DFT results

compound & space group & system & functional & remark & maximum zone-center phonon frequency (no LO-TO splitting) [1/cm] & experiment \\
\hline
InGa$_{3}$TeSe$_{3}$ & P3m1, No. 156 & - & MACE-MPA-0+D3(BJ) (machine-learned potential) & without LO-TO splitting & 271 & - \\
rutile-type ZrO$_{2}$ & - & +0.5% biaxial strain in the (001) plane & DFT-PBEsol & without LO-TO splitting & 760 & unstrained ZrO2 (monoclinic, P21/c): highest zone-centre phonon = 757 cm⁻¹ (highest Raman-active mode, Raman spectroscopy) \\
intermetallic Li$_{2}$MgPb & Fm$\bar{3}$m, No. 225 & - & MACE-MPA-0 (machine-learned potential) & without LO-TO splitting & 283 & - \\
zinc-blende AlSb & - & +3% biaxial strain in the (001) plane & SCAN & without LO-TO splitting & 309 & unstrained AlSb (F-43m): highest zone-centre phonon = 319 cm⁻¹ (infrared reststrahlen reflectivity) \\
indium gallium phosphide (InGa$_{2}$P$_{3}$) & P3m1, No. 156 & -3.6% biaxial strain in the (11-20) plane, other dimensions held & GFN1-xTB (tight binding) & without LO-TO splitting & 408 & - \\
intermetallic Ta$_{2}$RuFe & P4/mmm, No. 123 & - & MACE-MPA-0 (machine-learned potential) & without LO-TO splitting & 174 & - \\
hcp Al & - & - & SevenNet-0 (machine-learned potential) & without LO-TO splitting & 230 & - \\
SiGe & Pmma, No. 51 & +1.2% biaxial strain in the (100) plane & PET-MAD-S 1.6 (machine-learned potential) & without LO-TO splitting & 475 & Si0.5Ge0.5 (diamond-type random alloy, Fd-3m): highest zone-centre phonon = 490 cm⁻¹ (film, 300 K, Raman scattering) \\
Na2CO3 & C2/m & +1.5% biaxial strain in the (001) plane, other dimensions held & DFT-r2SCAN & without LO-TO splitting & 1442 & Na2CO3 (C2/m): highest zone-centre phonon = 1425 cm⁻¹ (film, 80 K, infrared absorption) \\
TiSiO$_{4}$ & F$\bar{4}$3m, No. 216 & - & LAK & without LO-TO splitting & 1098 & - \\
cubic SrF$_{2}$ & - & at 2 GPa & PBE+D4 & without LO-TO splitting & 291 & SrF2 (fluorite, Fm-3m) at ambient pressure: highest zone-centre phonon = 383 cm⁻¹ (300 K) \\
Al2CO & P-6m2 & at 3 GPa & DFT-PBEsol & without LO-TO splitting & 768 & - \\
cubic perovskite KNiF$_{3}$ & - & +0.75% biaxial strain in the (001) plane & MACE-MPA-0 (machine-learned potential) & not the ground state; without LO-TO splitting & 407 & unstrained KNiF3 (Pm-3m): highest zone-centre phonon = 448 cm⁻¹ (at room temperature, by infrared reflectivity) \\
MgZnSSe & R3m, No. 160 & on the lattice of CdZnSSe & DFT-PBEsol & without LO-TO splitting & 322 & - \\
chalcopyrite CuGaSe$_{2}$ & - & - & DFT-PBEsol & without LO-TO splitting & 243 & highest zone-centre phonon = 273 cm⁻¹ (chalcopyrite, single crystal, E mode, Raman) \\
In$_{4}$BP$_{4}$As & Imm2, No. 44 & - & MACE-MPA-0 (machine-learned potential) & without LO-TO splitting & 424 & - \\
half-Heusler LuPtBi & F$\bar{4}$3m, No. 216 & - & DFT (LDA) & without LO-TO splitting & 134 & - \\
tungsten molybdenum sulfide (WMoS$_{4}$) & - & isolated sheet & DFT-PBE & without LO-TO splitting & 447 & - \\
BiSbSe2Te & R3m & - & r²SCAN+D3(BJ) & without LO-TO splitting & 187 & highest zone-centre phonon = 186.6 cm⁻¹ (5 K, polarised Raman scattering) \\
sodium cesium telluride (NaCsTe) & P4/nmm, No. 129 & - & DFT-PBE & without LO-TO splitting & 181 & - \\
half-Heusler HoNiSb & - & - & DFT-PBEsol & without LO-TO splitting & 169 & - \\
YRh3C & Pm-3m & -1.5% uniaxial strain along [111] & DFT-PBE & without LO-TO splitting & 339 & - \\
rutile VO2 & P42/mnm & - & DFT-r2SCAN & without LO-TO splitting & 645 & VO2 (low-temperature phase, P21/c): highest zone-centre phonon = 710 cm⁻¹ (infrared-active, E perpendicular to a_m, infrared spectroscopy) \\
Ge$_{3}$SSe$_{2}$ & Immm, No. 71 & - & DFT-PBEsol & without LO-TO splitting & 188 & - \\
WSeTe & - & isolated sheet, +2.4% biaxial strain in its plane & DFT-PBEsol & without LO-TO splitting & 277 & - \\
vanadium nitride (VN) & P6$_{3}$/mmc, No. 194 & -1% biaxial strain in the (0001) plane & GFN1-xTB (tight binding) & without LO-TO splitting & 388 & - \\
cesium rubidium fluoride (Cs$_{5}$RbF$_{6}$) & P$\bar{3}$m1, No. 164 & - & SevenNet-0 (machine-learned potential) & without LO-TO splitting & 208 & - \\
trigonal Te & P3$_{2}$21, No. 154 & +3.6% uniaxial strain along [0001] & DFT (LDA) & without LO-TO splitting & 121 & unstrained Te (crystalline tellurium, P3121): highest zone-centre phonon = 142 cm⁻¹ (Raman scattering) \\
Pb2ZrNbO6 & Pmm2 & - & MACE-MPA-0 (machine-learned potential) & without LO-TO splitting & 619 & - \\
C15 ZrZn$_{2}$ & Fd$\bar{3}$m, No. 227 & - & DFT-PBEsol & without LO-TO splitting & 326 & - \\
B3 AlAs & - & - & WC & without LO-TO splitting & 354 & highest zone-centre phonon = 363 cm⁻¹ (zinc blende, Raman) \\
WMoN2 & Pmm2 & +0.75% uniaxial strain along [010] & SevenNet-l3i5 (machine-learned potential) & without LO-TO splitting & 522 & - \\